DFT results

PBEsol run on N₅Sc₄Y in R3̄m finished: unit-cell parameter a = 3.219 Å, c lattice constant = 39.42 Å, density = 4.771 g/cm³, mean nearest-neighbour (NN) spacing = 2.267 Å, minimum first-shell distance around Y = 2.355 Å, first-shell Y bond distance (max.) = 2.355 Å
rev-vdW-DF2 run on MoTe₄W in C2/m finished: unit-cell parameter a = 28.82 Å, lattice parameter b = 3.536 Å, c lattice constant = 6.125 Å, density = 8.606 g/cm³, mean nearest-neighbour (NN) spacing = 2.733 Å, conventional-cell β = 102.3 deg
PBE run on Al₂NP in R3m, -1.5% biaxial strain in the (0001) plane finished: unit-cell parameter a = 3.429 Å, c lattice constant = 17.61 Å, density = 2.748 g/cm³, mean nearest-neighbour (NN) spacing = 2.031 Å, minimum first-shell distance around N = 1.910 Å, first-shell N bond distance (max.) = 2.049 Å
PBEsol run on Mo in Im3̄m, at 10 GPa finished: unit-cell parameter a = 3.096 Å, density = 10.74 g/cm³, mean nearest-neighbour (NN) spacing = 2.681 Å, minimum first-shell distance around Mo = 2.681 Å, first-shell Mo bond distance (max.) = 2.681 Å, dilatation ΔV/V = -3.265 %; vs experimental value: Mo (bcc, Im-3m) at ambient pressure: a = 3.15 Å (298 K), density = 10.24 g/cm³ (293 K)
PBE run on Sc3V3Tl2C2 in P-4m2, +1% biaxial strain in the (110) plane finished: unit-cell parameter a = 4.353 Å, c lattice constant = 8.658 Å, density = 7.293 g/cm³, mean nearest-neighbour (NN) spacing = 2.318 Å, minimum first-shell distance around Sc = 2.177 Å, first-shell Sc bond distance (max.) = 2.274 Å
rev-vdW-DF2 run on C₈Ge₇Si in P3m1, +1.6% biaxial strain in the (0001) plane finished: unit-cell parameter a = 3.037 Å, c lattice constant = 26.46 Å, density = 4.970 g/cm³, mean nearest-neighbour (NN) spacing = 1.905 Å, minimum first-shell distance around Si = 1.853 Å, first-shell Si bond distance (max.) = 1.909 Å
PBEsol run on SSeSn, freestanding sheet finished: unit-cell parameter a = 3.726 Å, lattice parameter b = 6.437 Å, mean nearest-neighbour (NN) spacing = 2.618 Å, out-of-plane distance between the outermost atoms = 3.238 Å, minimum first-shell distance around Sn = 2.579 Å, first-shell Sn bond distance (max.) = 2.692 Å
PBEsol run on Mg₃O₄Zn in Cmmm, -1% biaxial strain in the (001) plane finished: unit-cell parameter a = 5.911 Å, lattice parameter b = 8.366 Å, c lattice constant = 3.009 Å, density = 4.515 g/cm³, mean nearest-neighbour (NN) spacing = 2.085 Å, minimum first-shell distance around Mg = 2.069 Å
PBE run on AuSn₂Zn₂ in Ccc2 finished: unit-cell parameter a = 6.067 Å, lattice parameter b = 11.90 Å, c lattice constant = 6.085 Å, density = 8.545 g/cm³, mean nearest-neighbour (NN) spacing = 2.738 Å
PBE+U run on CrNa₃O₃ in P2₁3 finished: unit-cell parameter a = 7.867 Å
PBEsol run on Al₂LaO₆Y in R32, +2.4% biaxial strain in the (0001) plane finished: unit-cell parameter a = 5.437 Å, c lattice constant = 12.71 Å, density = 5.786 g/cm³, mean nearest-neighbour (NN) spacing = 2.011 Å, minimum first-shell distance around La = 2.416 Å, first-shell La bond distance (max.) = 2.416 Å
PBE run on HT-CoLiO₂ finished: unit-cell parameter a = 2.848 Å, c lattice constant = 14.01 Å, density = 4.956 g/cm³, mean nearest-neighbour (NN) spacing = 1.977 Å; vs experimental value: a = 2.815, c = 14.05 Å (hexagonal, ordered rocksalt, 298 K), density = 5.16 g/cm³ (α-NaFeO2 type)
PBEsol run on AlAsIn₂Sb₂ in P3m1, -1.6% biaxial strain in the (0001) plane finished: unit-cell parameter a = 4.343 Å, c lattice constant = 10.98 Å, density = 5.323 g/cm³, mean nearest-neighbour (NN) spacing = 2.663 Å, minimum first-shell distance around As = 2.591 Å, first-shell As bond distance (max.) = 2.643 Å
PBEsol run on HfS₄Sn, freestanding sheet finished: unit-cell parameter a = 3.609 Å, lattice parameter b = 6.336 Å, mean nearest-neighbour (NN) spacing = 2.537 Å, out-of-plane distance between the outermost atoms = 2.922 Å
r2SCAN run on MoO₃Pb in Pm3̄m, at 20 GPa finished: unit-cell parameter a = 3.888 Å, density = 9.919 g/cm³, mean nearest-neighbour (NN) spacing = 2.105 Å; vs experimental value: MoO3Pb (Pm-3m) at ambient pressure: a = 3.999 Å (neutron powder diffraction at room temperature)
PBEsol run on anatase (O₂Ti), -1% biaxial strain in the (001) plane finished: unit-cell parameter a = 3.736 Å, c lattice constant = 9.718 Å, density = 3.912 g/cm³, mean nearest-neighbour (NN) spacing = 1.917 Å, minimum first-shell distance around O = 1.917 Å, first-shell O bond distance (max.) = 1.996 Å; vs experimental value: unstrained O2Ti (anatase, I41/amd): a = 3.784, c = 9.507 Å, density = 3.84 g/cm³
PBE run on Cd₃Se₂Te₂Zn in P3m1, -1.5% uniaxial strain along [0001] finished: unit-cell parameter a = 4.468 Å, c lattice constant = 14.42 Å, density = 5.434 g/cm³, mean nearest-neighbour (NN) spacing = 2.671 Å, minimum first-shell distance around Zn = 2.469 Å, first-shell Zn bond distance (max.) = 2.655 Å
r2SCAN run on C₂NbTa in P6̄ finished: unit-cell parameter a = 5.306 Å, c lattice constant = 6.000 Å, density = 10.14 g/cm³, mean nearest-neighbour (NN) spacing = 2.168 Å
PBE run on BiO₄Sb in Cmmm, at 12 GPa finished: unit-cell parameter a = 7.048 Å, lattice parameter b = 7.183 Å, c lattice constant = 3.257 Å, density = 7.950 g/cm³, mean nearest-neighbour (NN) spacing = 2.036 Å, minimum first-shell distance around O = 1.935 Å
PBEsol run on antiperovskite Co3SnC in Pm-3m, no spin finished: unit-cell parameter a = 3.794 Å, density = 9.348 g/cm³, mean nearest-neighbour (NN) spacing = 2.054 Å; vs experimental value: Co3SnC (Pm-3m): a = 3.812 Å (298 K, powder X-ray diffraction)
PBEsol run on high-temperature clinoenstatite (MgO₃Si), +2% uniaxial strain along [010] finished: unit-cell parameter a = 10.02 Å, lattice parameter b = 8.903 Å, c lattice constant = 5.296 Å, density = 3.051 g/cm³, mean nearest-neighbour (NN) spacing = 1.705 Å, minimum first-shell distance around Mg = 2.023 Å; vs experimental value: unstrained MgO3Si (enstatite, Pbca): density = 3190 kg/m³
PBE+D3(BJ) run on NbS₈VW₂ in Pmm2, -0.75% biaxial strain in the (010) plane finished: unit-cell parameter a = 3.164 Å, lattice parameter b = 11.90 Å, c lattice constant = 5.490 Å, density = 6.170 g/cm³, mean nearest-neighbour (NN) spacing = 2.385 Å, minimum first-shell distance around V = 2.347 Å
PBEsol run on Co₂GePd₂Si in P3m1, -1.5% uniaxial strain along [0001] finished: unit-cell parameter a = 4.026 Å, c lattice constant = 5.416 Å, density = 9.422 g/cm³, mean nearest-neighbour (NN) spacing = 2.391 Å, minimum first-shell distance around Si = 2.326 Å, first-shell Si bond distance (max.) = 2.326 Å
PBE run on Tm2CoPbGe in C2/m finished: unit-cell parameter a = 10.58 Å, lattice parameter b = 4.215 Å, c lattice constant = 10.55 Å, conventional-cell β = 114.4 deg